ZnHgSSe in R3m by Stillinger-Weber (force field) (remark: without LO-TO splitting) → ω_max(Γ) 409 cm⁻¹
AlZn2AuTe4 in I-42m, lattice fixed to that of AgZn2AlTe4 by DFT-PBEsol → lowest zone-center optical phonon frequency (negative if imaginary) 35.33 cm⁻¹
CsCl-type RuSi in Pm-3m, -3.6% uniaxial strain along [111] by MS2 → calculated energy gap 0.00 eV [measured: unstrained RuSi (P213): band gap = 0.31 eV (activated resistivity)]
SnCuLaS3 in P2_1/m, -1% (001) biaxial strain by DFT-PBEsol → maximum distance from Cu to its first-shell neighbors 2.436 Å, lattice strain Δd/d0 of the (001) planes 1.050 %